{"compound": "B20 MnSi", "space_group": "#198", "system": "r²SCAN-relaxed geometry", "measured": "formation enthalpy = -60.7 kJ/mol (298 K)", "method": "RPA", "remark": "from α-Mn", "energy of formation [eV/atom]": -0.39}
{"compound": "chalcopyrite CuGaTe2", "space_group": "I-42d", "measured": "a = 6.013, c = 11.93 Å (chalcopyrite, 298 K)", "method": "MS2", "lattice constant a [Å]": 5.984, "lattice constant c [Å]": 11.945}
{"compound": "delafossite CoPdO2", "space_group": "R-3m", "method": "r²SCAN+U, at 300 K with vibrations", "volume [Å³/atom]": 10.4}
{"compound": "BaTiSi3O9", "space_group": "P-6c2", "measured": "volume = 13.31 Å³/atom (diffraction)", "method": "r²SCANh", "volume [Å³/atom]": 13.3}
{"compound": "hexagonal YbAgGe", "space_group": "#189", "measured": "volume = 19.81 Å³/atom (diffraction)", "method": "AM05", "volume [Å³/atom]": 20.0}
{"compound": "Tl3AsS4", "space_group": "Pnma", "method": "BEEF-vdW", "energy of formation [eV/atom]": -0.35}
{"compound": "rock-salt BaS", "measured": "static permittivity = 11.3", "method": "HSE06+D3", "static permittivity": 12.3}
{"compound": "monoclinic HfO₂", "measured": "volume = 11.53 Å³/atom (diffraction)", "method": "r2SCAN meta-GGA", "volume [Å³/atom]": 11.5}
{"compound": "hP12-WB₂", "method": "r²SCAN+rVV10, corrected for spin-orbit coupling", "energy of formation [eV/atom]": -0.32}
{"compound": "Ca4Al6WO16", "space_group": "I-43m", "measured": "Ca4Al6WO16 (sodalite type): bulk modulus = 59 GPa", "method": "B3LYP", "bulk modulus [GPa]": 87}
{"compound": "Pd3P2S8", "space_group": "P-3m1", "method": "r²SCAN-L", "calculated least direct gap [eV]": 1.68}
{"compound": "monoclinic NaLiHSiB₃O₈", "space_group": "#14", "method": "AM05", "lattice constant a [Å]": 6.811, "lattice constant b [Å]": 13.953, "lattice constant c [Å]": 7.772, "cell angle β [degrees]": 124.57}
{"compound": "CsErZnTe3", "space_group": "Cmcm", "measured": "a = 4.36, b = 16.706, c = 11.534 Å (153 K, diffraction, on the paper's own axes)", "method": "DFT (PBEsol)", "lattice constant a [Å]": 4.321, "lattice constant b [Å]": 16.784, "lattice constant c [Å]": 11.424}
{"compound": "monoclinic B₄C", "space_group": "#8", "system": "r²SCAN-relaxed geometry", "measured": "B4C (R-3m): band gap = 2.09 eV (boron carbide, exact stoichiometry not stated; later revised value)", "method": "HISS", "calculated band gap [eV]": 4.21}
{"compound": "cerussite (PbCO₃)", "space_group": "#62", "measured": "band gap = 4.4 eV", "method": "B3LYP", "calculated least direct gap [eV]": 5.30}
{"compound": "chalcopyrite MgSiP₂", "measured": "volume = 20.65 Å³/atom (diffraction)", "method": "r²SCAN+D3", "volume [Å³/atom]": 20.6}
{"compound": "skutterudite CoP₃", "measured": "volume = 14.33 Å³/atom (diffraction)", "method": "r²SCAN-L", "volume [Å³/atom]": 14.4}
{"compound": "tetragonal YAg₂", "space_group": "#139", "measured": "formation enthalpy = -79.8 kJ/mol (high-temperature direct synthesis calorimetry)", "method": "PET-OMATPES (a learned potential that was trained on r²SCAN), at its own relaxed structure and not DFT's", "energy of formation [eV/atom]": -0.33}
{"compound": "cubic Si₃N₄", "measured": "Si3N4 (phase not stated): Debye temperature = 1150 K", "method": "r²SCAN0", "Debye temperature [K]": 1371}
{"compound": "Mn3O4", "space_group": "I41/amd", "measured": "bulk modulus = 137 GPa (hausmannite, powder, isothermal, K' assumed 4, diamond anvil cell XRD)", "method": "BEEF-vdW", "bulk modulus [GPa]": 111}
{"compound": "monoclinic NaAsS₂", "space_group": "#14", "measured": "volume = 23.13 Å³/atom (diffraction)", "method": "rVV10", "volume [Å³/atom]": 23.2}
{"compound": "hexagonal Th₇Rh₃", "space_group": "#186", "method": "r²SCAN+D4", "net moment [μB/atom]": 0.00}
{"compound": "tetragonal CaC₂", "space_group": "#139", "system": "r²SCAN-relaxed geometry", "measured": "formation enthalpy = -62.7 kJ/mol (298 K)", "method": "RPA", "energy of formation [eV/atom]": -0.23}
{"compound": "rhombohedral NaYbS₂", "space_group": "#166", "method": "BEEF-vdW", "energy of formation [eV/atom]": -1.59}